{"formula": "CsAgF3 perovskite", "case": "under uniaxial strain of +2.25% in the [110] direction", "xc": "GGA-PBEsol", "average DOS within approximately ±0.2 eV of the Fermi level [states/eV per atom]": 0.204}
{"formula": "tetragonal NbWO5", "sg": "I4mm", "xc": "GGA-PBE", "average DOS within approximately ±0.2 eV of the Fermi level [states/eV per atom]": 0.283}
{"formula": "SrCr2As2", "sg": "I4/mmm", "case": "+1.2% uniaxial strain along [001]", "xc": "GGA-PBE", "average DOS within approximately ±0.2 eV of the Fermi level [states/eV per atom]": 0.673, "maximum local spin moment [μ_B]": 2.468, "strain energy per atom [meV atom⁻¹]": 0.426, "stress along the uniaxial loading direction (positive for tension) [GPa]": 0.626, "lab value": "SrCr2As2 (I4/mmm): ordered moment 1.9 μB (for Cr, give or take 0.1, at 12 K, by neutron diffraction, on a polycrystal)"}
{"formula": "tetragonal PbFe2SnO6", "sg": "P4/mmm", "xc": "r²SCAN", "average DOS within approximately ±0.2 eV of the Fermi level [states/eV per atom]": 0.280, "maximum local spin moment [μ_B]": 3.174}